GdScO3 (space group Pnma); r²SCAN+D3; length of lattice vector a 5.735 Å; unit cell dimension b 7.911 Å; c-axis lattice parameter 5.462 Å; vs observed: a = 5.745, b = 7.931, c = 5.481 Å (orthorhombic perovskite, Pnma setting, powder X-ray diffraction, on the paper's own axes)
CsMnBr3 (space group P63/mmc); r²SCAN+D4; length of lattice vector a 7.623 Å; c-axis lattice parameter 6.430 Å; vs observed: a = 7.609 Å (CsNiCl3 type)
hexagonal Lu5Sn3 (space group P63/mcm); r²SCANh; length of lattice vector a 8.721 Å; c-axis lattice parameter 6.369 Å
orthorhombic CaTaO2N (space group Pmc21); r²SCANh; length of lattice vector a 7.775 Å; unit cell dimension b 5.552 Å; c-axis lattice parameter 5.657 Å